Compound & Space group & System & Theory & Remark & Result & observed \\
\hline
uranium gold silicide UAu$_{2}$Si$_{2}$ & P4/nmm & - & DFT-PBEsol & not the ground state & DOS near E$_{F}$ (about ±0.2 eV) 1.685 states/eV per atom; spin polarization around the Fermi energy 81.48 %; largest local magnetic moment (spin contribution) 2.328 Bohr magnetons & UAu2Si2 (I4/mmm): ordered moment = 0.9 μB (for U, give or take 0.1, in an up-up-down pattern of equal moments, at 2 K, by neutron diffraction and magnetisation, on a single crystal) \\
zirconium aluminum oxide Zr$_{3}$AlO & Cmcm & +1.5% isotropic strain within the (001) plane & DFT-r2SCAN & - & DOS near E$_{F}$ (about ±0.2 eV) 0.508 states/eV per atom; strain-induced change in total energy 5.903 meV atom⁻¹; ⟨σ$_{∥}$⟩ (tension positive) 3.620 GPa & - \\